DFT results

SnInNi (space group #139) | DFT-PBEsol | lowest optical-branch frequency at the BZ center (negative for an imaginary mode) 65.93 cm^-1
Ni<sub>2</sub>V<sub>3</sub> (space group #139), +2% uniaxial strain along [001], other dimensions held | DFT (r2SCAN) (remark: without LO-TO splitting) | highest phonon wavenumber at q = 0 (without LO–TO splitting) 292 cm^-1
half-Heusler SnPtSc | r2SCAN+SOC | average volume per atom 21.5 Å^3/atom [experiment: SnPtSc (P-62c): volume = 19.13 Å³/atom (diffraction)]
IrAgS<sub>2</sub> (space group #166) | DFT (r2SCAN) | effective mass of electrons 0.32 m_e